{"formula": "C2N2Te3", "sg": "Pnma", "xc": "PBEsol+D3(BJ)", "remark": "doubtful: it includes the strain energy of another functional's geometry", "formation energy [eV per atom]": 0.63}
{"formula": "rhombohedral NaLaHf2O6", "sg": "R3, #146", "xc": "PBEsol", "static dielectric constant": 38.5}
{"formula": "YNiS3", "sg": "Pnma", "xc": "PBEsol", "volume [Å³ per atom]": 16.8}
{"formula": "hexagonal InBN2", "sg": "P-6m2, #187", "case": "on the lattice of GaBN2", "xc": "BEEF-vdW", "remark": "doubtful: it relaxed to a cell whose proportions differ from the given one's by over 8%", "density of states within about 0.2 eV of the Fermi level [states/eV per atom]": 0.205, "mean Fermi velocity [10⁵ m/s]": 2.604}
{"formula": "tetragonal ErIrSi3", "sg": "I4mm, #107", "xc": "PBEsol", "density [g/cm³]": 8.787, "mean distance to the nearest neighbour [Å]": 2.473, "lattice constant a [Å]": 4.137, "lattice constant c [Å]": 9.797, "mean distance from the Er site to its 17 nearest neighbours [Å]": 3.198}
{"formula": "triclinic Li4H16Sb3PC4O12", "sg": "P1, #1", "xc": "r2SCAN+D3(BJ)", "electron effective mass [electron masses]": 0.64}
{"formula": "orthorhombic C2N2Se3", "sg": "Pnma, #62", "case": "on the lattice of C2N2S3", "xc": "PBEsol+D3(BJ)", "calculated smallest direct gap [eV]": 1.724}
{"formula": "Mo2RuCo3", "sg": "R-3m", "xc": "r²SCAN", "magnetic moment [μB per atom]": 0.92}
{"formula": "AgCuHgSiSe4", "sg": "I-4", "xc": "optPBE-vdW", "volume [Å³ per atom]": 25.4}
{"formula": "Co3AlS4", "sg": "I-42m", "xc": "PBEsol", "formation energy [eV per atom]": -0.50}
{"formula": "NbWRu2Ni4Si10", "sg": "C2", "case": "at 3 GPa", "xc": "r²SCAN", "volume [Å³ per atom]": 14.1}
{"formula": "triclinic Ag3AuSb4Te4", "sg": "P1, #1", "case": "P1 order", "xc": "PBEsol", "volume [Å³ per atom]": 26.5}
{"formula": "Pd7In", "sg": "I4/mmm", "case": "-3% uniaxial strain along [001]", "xc": "r²SCAN", "lattice constant a [Å]": 4.006, "lattice constant c [Å]": 15.40, "density [g/cm³]": 11.55, "mean distance to the nearest neighbour [Å]": 2.766, "shortest distance from In to its first shell of neighbours [Å]": 2.791, "longest distance from In to its first shell of neighbours [Å]": 2.833}
{"formula": "Rb2Li2ZrTe4", "sg": "C222", "xc": "PET-MAD-S 1.6+D3(BJ) (machine-learned potential)", "bulk modulus [GPa]": 15}
{"formula": "hexagonal NbMnAl", "sg": "P63/mmc, #194", "xc": "MACE-MPA-0 (machine-learned potential)", "bulk modulus [GPa]": 131}
{"formula": "ZnPb2S2Se", "sg": "C2", "xc": "PBEsol", "calculated smallest direct gap [eV]": 0.750}
{"formula": "tetragonal Ac2HfN2S2", "sg": "I4/mmm, #139", "case": "+3% uniaxial strain along [001]", "xc": "DD-r2SCANH", "calculated band gap [eV]": 2.11}
{"formula": "orthorhombic CaCu3PdZn2", "sg": "Fmm2, #42", "case": "+0.8% biaxial strain in the (001) plane", "xc": "r²SCAN", "remark": "doubtful", "density of states within about 0.2 eV of the Fermi level [states/eV per atom]": 0.342}
{"formula": "rhombohedral BaFeSb2O6", "sg": "R3, #146", "xc": "PBEsol+SOC", "magnetic moment [μB per atom]": 0.40}
{"formula": "tetragonal SrAuCuGe2", "sg": "I-4m2, #119", "xc": "LDA", "remark": "doubtful: it includes the strain energy of another functional's geometry", "formation energy [eV per atom]": -0.45}
{"formula": "SiBi4Se7", "sg": "P-3m1", "case": "-4.5% biaxial strain in the (0001) plane", "xc": "TASK", "calculated band gap [eV]": 0.75}
{"formula": "MgHgZn2Te4", "sg": "Ama2", "xc": "r²SCAN", "electron effective mass [electron masses]": 0.10}
{"formula": "β-NbPt3", "xc": "r²SCAN", "volume [Å³ per atom]": 15.7, "measured": "volume 15.35 Å³/atom (diffraction)"}
{"formula": "orthorhombic SrHfS3", "sg": "Cmcm, #63", "xc": "MACE-MPA-0 (machine-learned potential)", "volume [Å³ per atom]": 23.7}
{"formula": "monoclinic Ca2Cu2Cr2TeS5", "sg": "Pm, #6", "xc": "PET-OMat-S (machine-learned potential)", "shear modulus (Hill average) [GPa]": 28.21, "Young's modulus (Hill average) [GPa]": 73.06, "Poisson's ratio (Hill average)": 0.295, "longitudinal speed of sound in a polycrystal [km/s]": 4.769, "transverse speed of sound in a polycrystal [km/s]": 2.573, "elastic Debye temperature [K]": 317.9}
{"formula": "trigonal SnGe4Si", "sg": "P3m1, #156", "xc": "r²SCAN", "formation energy [eV per atom]": 0.06}
{"formula": "orthorhombic Pb3SnSe4", "sg": "Cmmm, #65", "xc": "r²SCAN", "shear modulus (Hill average) [GPa]": 30.12, "Young's modulus (Hill average) [GPa]": 75.70, "Poisson's ratio (Hill average)": 0.257, "longitudinal speed of sound in a polycrystal [km/s]": 3.486, "transverse speed of sound in a polycrystal [km/s]": 1.995}
{"formula": "trigonal InAl3As2P2", "sg": "P3m1, #156", "xc": "PET-MAD-S 1.6 (machine-learned potential)", "volume [Å³ per atom]": 23.0}
{"formula": "tetragonal Ru4CoAl3", "sg": "P4/mmm, #123", "xc": "PBEsol+DMFT", "remark": "not the ground state", "largest lasting moment of a d shell in the paramagnet [μB]": 0.880, "largest instantaneous moment of a d shell [μB]": 1.644, "mass enhancement of the quasiparticles": 1.732}
{"formula": "tetragonal CaHF", "sg": "P4/nmm, #129", "xc": "PBEsol", "volume [Å³ per atom]": 13.2}
{"formula": "rhombohedral SnGeSeTe", "sg": "R3m, #160", "case": "+2% biaxial strain in the (10-10) plane", "xc": "mBEEF", "calculated smallest direct gap [eV]": 0.567}
{"formula": "hexagonal Ca9Te2SeC9", "sg": "P-62m, #189", "xc": "HSE06", "calculated band gap [eV]": 1.68}